Calculated properties

formula, space group, case, expt., method, volume [Å³/atom]
Al2Ga3P5, I-4m2, -, -, PET-OMat-S (machine-learned potential), 20.9
Pd2ZrLaSb2, P-3m1, -, -, DFT-r2SCAN, 22.7
Ir2HfLa, P4/mmm, -, -, HISS, 19.7
In3NAs2, Imm2, -, -, DFT-PBEsol, 23.2
CdZn2HgSSe3, Cm, (001)-plane biaxial strain: +0.75%, -, DFT-PBEsol, 24.5
PbCaBa2Te4, P2/m, -, -, PET-OMat-S (machine-learned potential), 39.2
GaAlAuPt3Mg4, P1, -, -, OFR2, 17.4
yttrium orthoaluminate perovskite, -, -, YAlO3 (P63/mmc): volume 12.34 Å³/atom (diffraction), r2SCAN+D3(BJ), 10.1